First-principles data

At the PET-OMAD-S (machine-learned potential) level, Si$_{2}$GeP$_{4}$ [P2$_{1}$/m] shows a cell volume per atom of 21.7 Å3/atom. At the LDA level, L10 NiFe [P4/mmm] (biaxial ε$_{∥}$ = +1%, (110) plane) shows a cell volume per atom of 10.4 Å3/atom. In experiments on unstrained NiFe (P4/mmm), the volume is 11.49 Å³/atom (diffraction). At the PBEsol level, CoPtCu [P3m1] (remark: not the ground state) shows a cell volume per atom of 12.6 Å3/atom. According to PBEsol, CaO$_{2}$ [I4/mmm] has a cell volume per atom of 11.9 Å3/atom. According to PBE, ordered Ga$_{0.4}$Al$_{0.6}$P [I$\bar{4}$m2] (at a pressure of 6 GPa) has a cell volume per atom of 19.5 Å3/atom. At the GFN1-xTB (tight binding) level, GaB3N2P2 [P3m1] shows a cell volume per atom of 13.7 Å3/atom. According to MACE-MPA-0 (machine-learned potential), InSbTe$_{3}$ [Immm] (at a pressure of 2 GPa) has a cell volume per atom of 30.8 Å3/atom. At the PBEsol level, stannite-type Cu$_{2}$HgSiTe$_{4}$ shows a cell volume per atom of 27.5 Å3/atom. According to PET-OMat-S (machine-learned potential), WRuSi [P$\bar{6}$2m] has a cell volume per atom of 14.2 Å3/atom. At the PBE level, TaWCN [Pmm2] (under uniaxial strain of +3% in the [001] direction) shows a cell volume per atom of 11.0 Å3/atom. At the MACE-MPA-0 (machine-learned potential) level, Ga3PAs2 [P3m1] (-2% uniaxial strain along [1-100]) shows a cell volume per atom of 22.5 Å3/atom. At the PBE level, MoNiSi4 [R-3m] (at 2.5 GPa) shows a cell volume per atom of 14.5 Å3/atom.